Crystal, Symmetry, Case, experimental value, Method, Remark, Result
hcp Ag, P63/mmc, started as hcp, -, GGA-PBE, -, mean density of states in a window of roughly ±0.2 eV centred on EF 0.280 states/eV per atom; average band velocity magnitude at EF 13.18 10⁵ m/s
yttrium cadmium zirconium oxide Y2CdZrO6, P21/c, -, -, GGA-PBEsol, doubtful: it includes the strain energy of another functional's geometry, ΔHf -3.02 eV atom⁻¹
manganese zinc cobalt germanide Mn2ZnCoGe2, P-6m2, -, -, GGA-PBEsol, -, ΔHf -0.01 eV atom⁻¹
eta-AuSn4, Ccce, -, AuSn4 (Aea2): volume = 24.84 Å³/atom (diffraction), PET-OMat-S (machine-learned potential), -, volume 26.4 Å^3/atom